Simulation summary

PET-OMat-S (machine-learned potential) gives silica (SiO₂) (space group P2₁) (at 8 GPa) a volume of 12.4 Å³ per atom. Experimentally, SiO2 (P3221) at ambient pressure has a volume of 12.55 Å³/atom (diffraction). LDA predicts that V₂O (vanadium oxide) (space group P3̄m1) has a heat of formation of -1.44 eV atom⁻¹. In experiments on V2O (monoclinic), the formation enthalpy is -458 kJ/mol, or -1.58 eV/atom (298 K). HSE06 gives BaInGe (barium indium germanide) (space group C2/m) (remark: doubtful: it includes the strain energy of another functional's geometry) a heat of formation of -0.57 eV atom⁻¹. PBEsol+DMFT gives ZnMoF₆ (zinc molybdenum fluoride) (space group R3̄) a long-time d-shell moment in the paramagnet (maximum over sites) of 1.871 Bohr magnetons and a highest instantaneous on-site magnetic moment of the d electrons of 2.094 Bohr magnetons. r²SCAN predicts that trigonal potassium hexahydridosilicate has a lowest q = 0 optical phonon frequency ν_opt (minus sign if imaginary) of 112.4 1/cm, a one-third of the trace of the high-frequency dielectric tensor of 3.036, an orientationally averaged refractive index in the long-wavelength limit of 1.742 and a birefringence (n_e − n_o) of -0.054. PET-OMat-S (machine-learned potential) predicts that intermetallic VWRhPt (space group Pmmm) (+1.5% shear strain between [100] and [001]) (remark: without LO-TO splitting) has an ω_max(Γ) of 229 1/cm. GGA-PBEsol predicts that ordered SnSSe₀.₅Te₀.₅ (space group P3m1) has a calculated band gap of 0.00 eV. HISS predicts that intermetallic FeCo₃Pt₂ (space group P2/m) (remark: doubtful: it relaxed to a cell whose proportions differ from the given one's by over 8%) has a magnetic moment of 1.86 Bohr magnetons per atom. HSE06+D3(BJ) gives skippenite (Bi₂Se₂Te) a volume of 28.9 Å³ per atom. When it is measured, the volume is 29.43 Å³/atom (diffraction). rVV10 predicts that Hf₂WS₃Se₃ (space group P3m1) has a volume of 22.7 Å³ per atom. vdW-DF-C09 predicts that intermetallic MgTaCu₂ (space group Pmmm) has a heat of formation of 0.06 eV atom⁻¹. GGA-PBEsol gives CaMg₂Sb₂ (calcium magnesium antimonide) (space group P3̄m1) (+1% biaxial strain in the (0001) plane) a cell parameter a of 4.689 Å, a lattice parameter c of 7.414 Å, a volumetric mass density of 3.907 g/cc, a mean nearest-neighbour (NN) spacing of 2.939 Å, a minimum first-shell distance around Sb of 2.862 Å and a longest Sb bond length in the first coordination shell of 3.245 Å. Measurements on unstrained CaMg2Sb2 (Al2CaSi2 type, P-3m1) find a density of 3.95 g/cm³ (direct density measurement). Measurements on unstrained CaMg2Sb2 (CaAl2Si2 type, trigonal, P-3m1) find a = 4.66, c = 7.58 Å (literature diffraction).